{"formula": "CoOsSb4", "sg": "P2/m", "xc": "PET-OMat-S (machine-learned potential)", "formation enthalpy [eV atom⁻¹]": -0.1}
{"formula": "CdSnSSe", "sg": "R3m", "case": "two-dimensional structure, 2-layer slab", "xc": "rVV10", "cleaving energy [J/m2]": 0.4}
{"formula": "Ta4C3Si", "sg": "P6_3/mmc", "case": "As substituting for Si, 25% As doping", "xc": "r²SCAN", "lattice parameter a [Å]": 3.191, "unit-cell parameter c [Å]": 22.55, "mean distance between the dopant and its 6 nearest neighbours [Å]": 2.647, "atomic volume change ΔΩ/Ω0 [%]": 0.357}
{"formula": "SnPbSe2", "sg": "P4/mmm", "xc": "B3LYP", "remark": "doubtful: it includes the strain energy of another functional's geometry", "PbSe–SnSe mixing energy (Fm-3m endmembers as reference) [meV atom⁻¹]": 2.456}
{"formula": "ordered Zr0.5Ti0.5N", "sg": "C2/m", "case": "Hf substituting for Zr (site 2 of 2), 11.1% Hf doping", "xc": "PBEsol", "lattice parameter a [Å]": 5.368, "length of lattice vector b [Å]": 9.339, "unit-cell parameter c [Å]": 5.375, "mean distance between the dopant and its 6 nearest neighbours [Å]": 2.192, "atomic volume change ΔΩ/Ω0 [%]": -0.237}
{"formula": "ilmenite-type MgSnO3", "sg": "R-3", "case": "(11-20) surface, 10.7 Å film", "xc": "r2SCAN+D3(BJ)-ATM", "EA [eV]": 5.1}
{"formula": "KSnAs", "sg": "P63mc", "case": "(10-10) surface, 14.2 Å film", "xc": "PBEsol", "calculated bandgap [eV]": 0.0, "experiment": "bulk KSnAs (P63mc): optical gap 0.65 eV (from a Tauc plot for an indirect gap, at an unstated temperature, by diffuse reflectance)"}
{"formula": "BAs (boron monoarsenide)", "sg": "P6_3/mmc", "case": "two-dimensional structure, 3-layer slab", "xc": "rev-vdW-DF2", "EA [eV]": 5.0}
{"formula": "ZnNi2Ge", "sg": "Fm-3m", "case": "neutral Ge vacancy, 32-atom supercell", "xc": "LDA", "density of states within about 0.4 eV of the Fermi energy [states/eV per atom]": 0.543}
{"formula": "chalcopyrite copper thiogallate", "xc": "PBEsol", "atomic volume [Å³/atom]": 18, "experiment": "volume 18.75 Å³/atom (diffraction)"}
{"formula": "Zn2Be2Se3Te", "sg": "Pmm2", "xc": "SevenNet-l3i5 (machine-learned potential)", "K0 [GPa]": 60}
{"formula": "ordered Sn0.5Ge0.5Se", "sg": "Pmc2_1", "case": "two-dimensional structure, 2-layer slab", "xc": "LDA", "remark": "doubtful", "VBM depth below vacuum [eV]": 5.0}
{"formula": "AlCdZr4C2", "sg": "P-6m2", "case": "biaxially strained by -0.75% in the (0001) plane", "xc": "vdW-DF-cx", "density of states within about 0.4 eV of the Fermi energy [states/eV per atom]": 0.549}
{"formula": "LaSi2TaO8", "sg": "I-4m2", "xc": "PBE0@PBE", "calculated direct gap Eg,dir [eV]": 5.865}
{"formula": "LiZnN", "sg": "F-43m", "case": "(110) surface, 8.7 Å film", "xc": "HSE06@PBE", "calculated bandgap [eV]": 1.5, "experiment": "bulk LiZnN (F-43m): band gap 1.91 eV (at an unstated temperature)"}
{"formula": "epsilon-Sn2Au(100) surface", "case": "d_slab = 6.9 Å", "xc": "PBEsol", "density of states within about 0.2 eV of the Fermi energy [states/eV per atom]": 0.476}
{"formula": "ZnHgCdTe3", "case": "(010)-oriented film, thickness ≈ 9 Å, indexed as {100} in the underlying tetragonal cell, S substituted for the outermost Te", "xc": "PBEsol", "VBM depth below vacuum [eV]": 5.5}
{"formula": "B2CSe", "sg": "R3m", "xc": "LAK", "electron effective mass m* [m_e]": 0.52}
{"formula": "Sr2CuO3 (distrontium copper trioxide)", "sg": "Immm", "case": "(001) slab, d_slab = 6.4 Å", "xc": "PBE+D3", "remark": "doubtful", "density of states within about 0.2 eV of the Fermi energy [states/eV per atom]": 0.115}
{"formula": "Fe2Ni", "sg": "P-3m1", "case": "(0001) surface, 9.7 Å film", "xc": "PBEsol", "net magnetic moment μ [μB per atom]": 2.1}
{"formula": "AuK3Ge4(100) surface", "sg": "Pmmn", "case": "d_slab = 13.1 Å", "xc": "PET-OMAD-S (machine-learned potential)", "surface formation energy [J/m2]": 0.3}
{"formula": "Pd4Y3", "sg": "R-3", "case": "Ag substituting for Pd (site 2 of 3), site fraction 1/16", "xc": "r²SCAN", "lattice parameter a [Å]": 13.25, "unit-cell parameter c [Å]": 5.737, "mean distance between the dopant and its 8 nearest neighbours [Å]": 3.010, "atomic volume change ΔΩ/Ω0 [%]": 0.634}
{"formula": "SnZrGe4Si2O16", "sg": "Cm", "xc": "TASK", "direction-averaged hole mass mh (harmonic mean) [m_e]": 1.438}
{"formula": "fcc titanium", "case": "neutral Ti interstitial, 36-atom supercell, elemental reference states", "xc": "MACE-MPA-0 (machine-learned potential)", "ΔEf [eV]": 2.3}